Computed values

As measured, Sn0.25Ge0.75Te (alloy, R3m) has a shear modulus of 16.5 GPa (resonant ultrasound spectroscopy at room temperature) and a Young's modulus of 42.9 GPa (resonant ultrasound spectroscopy at room temperature).
Task: estimate the DFT (PBEsol) result for ordered Sn0.25Ge0.75Te (space group Pm-3m).
Answer: G_VRH 41.67 GPa and Young's modulus (Voigt–Reuss–Hill average) 99.52 GPa

Q: What does PBEsol+D3(BJ) give for a sheet of GaInSSe (space group Cm) (2 ML) (remark: doubtful)?
A: The ionization energy is 5.62 eV.

Task: estimate the DFT-LDA result for N6TiZr5 (space group P-6m2).
Answer: mean density of states in a window of roughly ±0.4 eV centred on EF 0.285 states/eV per atom

Task: estimate the DFT (PBEsol) result for zinc silicon nitride (space group R3m) (at a (0001) biaxial strain of -1.2%, indices referred to the ordered structure's axes).
Answer: theoretical widest gap in the density of states around EF 0.778 eV and theoretical HOMO-LUMO gap 0.778 eV